Computed values

HSE06 run on Ba2Sr3CaMg2Si4O16 (P3m1) finished: theoretical band gap E_g = 6.64 eV
HSE06 run on SrGe4O9 (P321) finished: theoretical band gap E_g = 5.22 eV
HSE06 run on Na3BS3 (C2/c) finished: theoretical band gap E_g = 3.63 eV
HSEsol run on Tl2SeCl6 (Fm-3m) finished: theoretical band gap E_g = 3.17 eV
HSEsol run on magnesium mercury telluride Mg2HgTe3 (Imm2) finished: theoretical band gap E_g = 2.02 eV
HSE06 run on radium copper oxide RaCu2O2 (I4_1/amd) finished: theoretical band gap E_g = 2.60 eV
HSE06 run on Sr3SbBO3 (P6_3/mmc) finished: theoretical band gap E_g = 2.95 eV
HSEsol run on Ag3Se4Cl (R3m) finished: theoretical band gap E_g = 1.41 eV
DD-r2SCANH with spin-orbit coupling run on Ga2SbAs (I-42d) finished: theoretical band gap E_g = 0.88 eV; vs measured: GaAs0.5Sb0.5 (alloy, F-43m): band gap 0.81 eV
HSE06 run on Cd2GeO4 (R-3) finished: theoretical band gap E_g = 2.84 eV; vs measured: Cd2GeO4 (Pnma): optical gap 3.15 eV (taken as an indirect transition, at an unstated temperature, from photoelectrolysis spectra)
r2SCAN+rVV10 run on bismuth scandium telluride BiSc4Te3 (I4/mmm) finished: theoretical band gap E_g = 0.00 eV
HSE06 run on gallium aluminum nitride Ga2AlN3 (Imm2) finished: theoretical band gap E_g = 3.79 eV; vs measured: Ga2AlN3 (alloy, P63mc): band gap 4.09 eV (film, photoluminescence peak)